{"formula": "Pd2Al", "sg": "Pnma", "case": "(001) surface, 3.9 Å film", "xc": "r²SCAN+rVV10", "remark": "doubtful", "density of states within about 0.2 eV of the Fermi level [states/eV per atom]": 0.437}
{"formula": "La₂GeI₂", "sg": "R-3m", "case": "2D sheet, 1 monolayer", "xc": "LDA", "calculated band gap [eV]": 0.3}
{"formula": "BaAu2Sn", "sg": "P63/mmc", "case": "Pb substituting for Sn, 1 in 8", "xc": "r²SCAN", "density of states within about 0.4 eV of the Fermi level [states/eV per atom]": 0.460}
{"formula": "GeSb₂S₄", "sg": "R3m", "case": "Cl_S center (site 1 of 4), 25% Cl-doped, under -0.8% (0001) epitaxial strain", "xc": "rev-vdW-DF2", "lattice constant c [Å]": 39.68, "mean distance from the doped site to its 3 nearest neighbours [Å]": 2.718, "change in volume per atom [%]": 3.543}
{"formula": "VAu3", "sg": "P4/nmm", "xc": "HSE06", "density of states within about 0.2 eV of the Fermi level [states/eV per atom]": 0.485}
{"formula": "PtSeTe (010) surface", "sg": "C2/m", "case": "8.0 Å thick film", "xc": "r²SCAN", "work function [eV]": 5.1}
{"formula": "PbZr₃O₇", "sg": "P2₁/m", "case": "F_O center (site 6 of 7), 1/28 substitution", "xc": "LDA", "net spin moment of the cell [μB]": 1, "largest spin moment on one atom [μB]": 0.304}
{"formula": "YAG (Y3Al5O12)", "sg": "Ia-3d", "case": "Zr substituting for Y, 1 in 12", "experimental value": "undoped Y3Al5O12 (Ia-3d): band gap = 8.0 eV", "xc": "HSE06+SOC", "calculated widest gap near the Fermi level [eV]": 4.513, "calculated gap between filled and empty levels [eV]": 1.704, "net spin moment of the cell [μB]": 1, "largest spin moment on one atom [μB]": 0.614, "largest orbital moment on one atom, in size [μB]": 0.014}
{"formula": "FeNi₇", "sg": "P-6m2", "xc": "PET-OMat-S (machine-learned potential)", "shear modulus (Hill average) [GPa]": 78.47, "Young's modulus (Hill average) [GPa]": 205.1, "elastic constant C11 [GPa]": 300.8, "elastic constant C12 [GPa]": 136.2, "elastic constant C13 [GPa]": 95.71, "elastic constant C33 [GPa]": 333.6}
{"formula": "V2Mn3CoSi2", "sg": "R3m", "case": "Ni substituting for Co, 1 in 4", "xc": "GGA-PBEsol", "substitution energy [eV]": 0.5}
{"formula": "Cs₂SnCl₂I₂", "sg": "I4/mmm", "xc": "HSE06", "formation energy [eV/atom]": -1.5}
{"formula": "SrMgZnGa₂ (100) surface", "sg": "I-4m2", "case": "4.4 Å thick film", "xc": "optB88-vdW", "remark": "doubtful", "density of states within about 0.2 eV of the Fermi level [states/eV per atom]": 0.471}
{"formula": "α-BiFeO₃", "experimental value": "ordered moment = 3.7 μB (perovskite, for Fe, neutron diffraction)", "xc": "WC", "largest spin moment on one atom [μB]": 3.596}
{"formula": "Pb₅SnSe₆", "sg": "Amm2", "case": "2D sheet, 2 ML", "xc": "rev-vdW-DF2", "remark": "doubtful", "electron affinity [eV]": 3.5}
{"formula": "Sr₂Rh₅Ge₄", "sg": "Fmmm", "case": "neutral Va_Ge center, 33 atoms per supercell", "xc": "HSE06", "density of states within about 0.4 eV of the Fermi level [states/eV per atom]": 0.286}
{"formula": "K3Au3As2", "sg": "R-3m", "case": "Cd substituting for Au, 1 in 12", "xc": "HSE06", "remark": "doubtful: it includes the strain energy of another functional's geometry", "substitution energy [eV]": 1.0}